We ran r²SCAN on InAl2N3 [P63mc] and found that its volumetric mass density is 4.84 g/cm³, its ΔE vs. competing phases is 115 meV/atom and its cohesive energy of the solid is 5.00 eV/atom.
We ran r²SCAN+rVV10 on Nd₂O₃ [No. 164] and found that its mean atomic volume is 15 Å3/atom. Experiment gives Nd2O3 (P321) a volume of 15.35 Å³/atom (diffraction).
We ran r²SCAN on the Mg₅Cd₆(131) surface [No. 65] and found that its electron work function is 3.9 eV.
We ran r²SCAN on Zn₂GeS₄ [No. 82] and found that its mean atomic volume is 21 Å3/atom.
We ran r²SCAN on Hf₃CuN [No. 63] and found that its mean atomic volume is 16 Å3/atom.
We ran RPBE against the same mixture relaxed again on Pd₅Ga₃ [No. 55] (compare: mixture) and found that its RPBE energy relative to the mixture of competing phases is 11 meV/atom.
When Rb2SnO3 [Cmcm] is calculated with r²SCAN+rVV10, the volumetric mass density is 4.98 g/cm³, the ΔE vs. competing phases is -43 meV/atom and the cohesive energy of the solid is 4.10 eV/atom.
When La₄Sb₂O₉ [No. 1] is calculated with r²SCANh, the calculated energy gap is 3.4 eV.
We ran r²SCAN+rVV10 on Si₂Te [No. 63] and found that its mean atomic volume is 26 Å3/atom.
When the B2 CaTe(100) surface is calculated with r²SCAN (remark: may be polar), the specific surface energy is 1.4 J m-2.
We ran HSE on Lu₂WO₆ [No. 19] (temperature: 300) and found that its κL,c (300 K, BTE, HSE06) is 2.86 W/mK.
When the Mn₆Co₅Ge(100) surface [No. 65] is calculated with r²SCAN, the specific surface energy is 2.2 J m-2.